compound  symmetry  system  theory  result  expt.
Na2ScAsSe2S2  P2/m  on the lattice of Na2ScSbSe2S2  DFT-HSE06  calculated direct gap Eg,dir 2.076 eV; direction-averaged hole mass mh (harmonic mean) 0.390 m_e  -
Ti4MoCo  Cmmm, orthorhombic  -  DFT-r2SCAN  B0 148 GPa  -
C5H3I2N  Fmm2, orthorhombic  -  HSE06+D3  V/N 17.1 Å3/atom  volume 16.30 Å³/atom (148 K, diffraction)
Pt7Cu  Fm-3m, cubic  at 10 GPa  DFT-r2SCAN  calculated Eg 0.00 eV  -
MnFe  P-3m1  -  MACE-MPA-0 (machine-learned potential)  formation energy from the elements 0.04 eV/atom  -
ordered Hf0.2Ti0.8C  R-3m, rhombohedral  +3% uniaxial strain along [11-20]  DFT-r2SCAN  unit-cell parameter c 37.79 Å; density 6.590 g/cm^3; average nearest-neighbor distance ⟨dNN⟩ 2.179 Å; distance from titanium to the closest atom in its first coordination shell 2.170 Å; d_max from Ti to its first coordination shell 2.216 Å; average lateral strain -0.585 %  -
chlorine azide  Cmc21, orthorhombic  at 4 GPa  HSE06+D3  calculated Eg 3.54 eV  -
BeMnTe2  I-42d, tetragonal  on the lattice of BeZnTe2  PBEsol+DMFT  largest local d moment surviving at long times in the paramagnet 4.795 μB; max. instantaneous d moment 4.817 μB  -
hcp molybdenum  -  -  DFT (LDA)  density of states N(E) averaged over approximately EF ± 0.2 eV 1.281 states/eV per atom; Fermi-surface average of vF 5.189 10⁵ m/s  -
Co5Ga6  Immm, orthorhombic  +1% uniaxial strain along [100]  DFT-r2SCAN  calculated Eg 0.00 eV  -
Zr3Hf2TiGe2P  Amm2, orthorhombic  Amm2 order with 67% unlike pairs  DFT-r2SCAN  V/N 18.6 Å3/atom  -
Nb2Ru3  I4/mmm  -  PBEsol+DMFT  largest local d moment surviving at long times in the paramagnet 0.152 μB; max. instantaneous d moment 1.692 μB; quasiparticle mass enhancement 1.199  -